Calculations on a sheet of hexagonal GaTe (P63/mmc) (2 layers) with rev-vdW-DF2 yield an electron affinity χ of 4.32 eV.

Calculations on a neutral C interstitial in rock-salt InN (Fm-3m) (32-atom cell) with LDA yield a DOS within ~0.4 eV of EF of 0.127 states/eV per atom.

With PBE, we obtain for a Si_Al center in a sheet of aluminium chloride (substitution level 1/8) an electron affinity χ of 4.89 eV.

With HSE06@PBE, we obtain for the (1 1 1) facet of fluorite-type strontium chloride (4.0 Å thick) a computed minimum direct band gap of 6.535 eV. Experimentally, bulk SrCl2 (Fm-3m) has a band gap of 7.5 eV (Cl K and L2).